First-principles data

## ordered Mg0.75Zn0.25O (Pm-3m)
r²SCAN results
V/N: 9.4 Å3/atom

## HgFeBO4 (Ccc2)
PBE+U results
largest local magnetic moment (spin contribution): 4.200 μB

## Cs2Tl2I3Cl3 (R3m), +1% biaxial strain in the (0001) plane
PBEsol results
unit-cell edge length a: 8.379 Å
lattice parameter c: 19.83 Å
density ρ: 4.799 g/cm³
⟨dNN⟩: 2.992 Å
minimum distance from I to its nearest neighbors: 2.938 Å
distance from I to its farthest first-shell neighbor: 3.301 Å

## NbCo2Mo (P4mm)
PW91 results
electronic DOS in a window of about ±0.2 eV centered on the Fermi energy: 1.108 states/eV per atom
average electron speed at the Fermi level: 2.953 10⁵ m/s

## CuAu-ordered Ga0.5Al0.5N, -2% biaxial strain parallel to (001)
vdW-DF results
remark: without LO-TO splitting
maximum zone-center phonon frequency (no LO-TO splitting): 687 cm^-1

## Ga5AlN6 (P3m1), (0001)-plane biaxial strain: +2.4%, cell clamped out of plane
HSE06@PBE results
computed direct band gap: 3.107 eV

## InAlO3 (R3c)
PBEsol results
hole effective mass (harmonic mean over directions): 2.730 m_0

## Cd3Se2Te (Cmc2_1), uniaxial strain ∥ [100]: -2.4%
r²SCAN results
lowest optical phonon frequency at Γ (imaginary shown as negative): 30.84 cm^-1

## WMoFeB2 (Cmmm)
revPBE results
electronic DOS in a window of about ±0.2 eV centered on the Fermi energy: 0.491 states/eV per atom
spin polarisation in the vicinity of the Fermi level: -28.35 %
largest local magnetic moment (spin contribution): 1.663 μB

## potassium nitrate (Pmmn), initially P21/m
PBE results
V/N: 14.8 Å3/atom
expt.: KNO3 (R3m): volume 15.53 Å³/atom (298 K, diffraction)

## HfTiO4 (P-4m2), on the lattice of HfZrO4
r²SCAN results
computed direct band gap: 2.604 eV

## SnHfSe4 (Cmmm)
PBEsol results
remark: doubtful: it includes the strain energy of another functional's geometry
formation energy: -0.65 eV per atom

## lanthanum lutetium oxide (C2/m), uniaxial strain ∥ [100]: +2%
PBEsol results
V/N: 14.5 Å3/atom

## Sc2Ge2Te5 (P-3m1), +1.5% biaxial strain parallel to (0001)
rev-vdW-DF2 results
E_strain: 3.116 meV per atom
average in-plane stress (σxx + σyy)/2 (tensile > 0): 1.180 GPa

## hcp Pd (P63/mmc)
PBE results
remark: without LO-TO splitting
maximum zone-center phonon frequency (no LO-TO splitting): 206 cm^-1

## IrSn2 (Fm-3m), at 1 gigapascals
PBEsol results
electronic DOS in a window of about ±0.2 eV centered on the Fermi energy: 0.421 states/eV per atom
average electron speed at the Fermi level: 7.749 10⁵ m/s

## K4ZnP2 (R-3m)
PBE results
computed direct band gap: 1.137 eV

## SrHf3O6 (P4/mmm)
PBEsol results
electronic DOS in a window of about ±0.2 eV centered on the Fermi energy: 0.502 states/eV per atom

## CoPtSi4 (R-3m)
PBEsol results
V/N: 14.1 Å3/atom

## Li2NbOsO6 (R-3)
PBEsol results
formation energy: -1.99 eV per atom

## B2 WMo (Pm-3m), started as P4/mmm
AM05 results
V/N: 15.4 Å3/atom

## Li2H2OS (Pm)
PBE+D3(BJ) results
unit-cell edge length a: 3.428 Å
unit-cell parameter b: 3.596 Å
lattice parameter c: 5.118 Å
density ρ: 1.694 g/cm³
⟨dNN⟩: 1.415 Å
conventional unit cell angle β: 96.36 degrees

## strontium titanate (P4mm)
PBEsol results
V/N: 11.9 Å3/atom
expt.: SrTiO3 (Pm-3m): volume 11.91 Å³/atom (diffraction)

## YScGaN3 (P3m1)
HSE06 results
computed direct band gap: 2.349 eV